First-principles data

HfAuCu4 (space group F-43m), neutral missing Au atom, 24-atom cell, from the pure elements
functional: r²SCAN+rVV10
remark: doubtful: it includes the strain energy of another functional's geometry
defect formation enthalpy ΔHf: 3.02 eV

β-silver aluminate, Nb dopant on an Al site, 1 in 8
functional: DFT-r2SCAN
remark: doubtful
substitution energy: 2.19 eV

ZrNb2Te6 (space group C2/m), ultrathin sheet, 2 layers
functional: r²SCAN+D3(BJ)
computed bandgap: 0.00 eV

ordered YSc1.5In0.5N3 (space group C2), As dopant on a N site (site 1 of 3), 1 in 18
functional: DSH
computed widest band gap in the vicinity of the Fermi level: 1.510 eV
computed gap between the highest occupied and lowest unoccupied levels: 1.510 eV

ordered PtSe1.5Te0.5 (space group C2/m)
functional: r²SCAN+rVV10
average interlayer spacing: 5.207 Å

Mg2C (space group Fm-3m), (110) surface, 15.3 Å film
functional: PBEsol+D3(BJ)
electron affinity: 3.37 eV

BaMg2LaCo (space group P4/mmm)
functional: DFT-HSE06
D(E) averaged from about 0.4 eV below to about 0.4 eV above EF: 0.523 states/eV per atom

Rh5Al (space group Cmmm), (010) facet, 11.4 Å film
functional: DFT-HSE06
computed bandgap: 0.00 eV

Ga2BN2P (space group Imm2), (100) facet, 6.4 Å film
functional: DFT-PBEsol
electron affinity: 3.72 eV

Ca3Ag2 (space group P4/mbm), (100) facet, 16.0 Å film
functional: vdW-DF-cx
remark: doubtful: it includes the strain energy of another functional's geometry
surface energy γ: 0.78 J m-2

Hf5C3Sn2 (space group C2/m), P dopant on a C site (site 2 of 2), 1 in 9
functional: DFT-HSE06
D(E) averaged from about 0.4 eV below to about 0.4 eV above EF: 0.261 states/eV per atom

Ca5Pd2Ge (space group Fmmm), neutral Ca-on-Pd antisite defect (site 2 of 2), 32-atom cell
functional: DFT-r2SCAN
average nearest-neighbor outward relaxation at the defect site: 0.223 Å
largest host-atom relaxation distance: 0.380 Å

CuAg3Al4O8 (space group R-3m)
functional: r²SCAN+D4
formation energy: -2.23 eV per atom

RbLaS2 (space group R-3m), neutral missing Rb atom, 28-atom cell
functional: DFT-r2SCAN
remark: doubtful: the moment doesn't fit the electron count, so bands are partly filled on this k-mesh
computed widest band gap in the vicinity of the Fermi level: 3.123 eV
computed gap between the highest occupied and lowest unoccupied levels: 0.000 eV
measured: RbLaS2 (R-3m): band gap 3.84 eV (doped, band edge in photoluminescence excitation)

Ti3Co2Au3 (space group P-62m), (10-10) facet, 11.8 Å film
functional: DFT-r2SCAN
surface energy γ: 2.46 J m-2

SrSiAs2 (space group I-42d), (110) surface, 12.6 Å film
functional: PET-OMAD-S (machine-learned potential)
surface energy γ: 0.55 J m-2

ordered Ga0.5Al0.5P0.75As0.25 (space group C2), neutral P-on-As antisite defect, 32-atom cell
functional: DFT-HSE06
computed widest band gap in the vicinity of the Fermi level: 2.111 eV
computed gap between the highest occupied and lowest unoccupied levels: 2.111 eV

MnNb5Ge2 (space group P-4m2)
functional: DFT-PBEsol
atomic volume: 15.7 A^3/atom

rutile-type calcium chloride, (101) facet, 10.4 Å film
functional: vdW-DF
electron affinity: 2.05 eV

ordered ScHf0.75Zr0.25N2 (space group R-3m), neutral missing Sc atom (site 2 of 2), 32-atom cell
functional: DFT-r2SCAN
average nearest-neighbor outward relaxation at the defect site: 0.109 Å
largest host-atom relaxation distance: 0.113 Å

La6AlSb2 (space group P-62m)
functional: HSE12
computed bandgap: 0.00 eV

BaGeP2 (space group I-42d)
functional: PET-OMAD-S (machine-learned potential)
elastic constant C44: 15.56 GPa
polycrystalline Poisson's ratio ν (Hill average): 0.311
polycrystalline P-wave velocity: 4.065 km s⁻¹
transverse wave speed cT in a polycrystalline solid: 2.129 km s⁻¹
ΘD (elastic): 241.9 K

Ag2F5 (space group C2/c), (110) facet, 9.6 Å film
functional: DFT-HSE06
remark: doubtful: it includes the strain energy of another functional's geometry
surface energy γ: -0.21 J m-2

Ba3Zr2TiO9 (space group P-3m1)
functional: DFT-PBEsol
computed widest band gap in the vicinity of the Fermi level: 2.563 eV
computed gap between the highest occupied and lowest unoccupied levels: 2.563 eV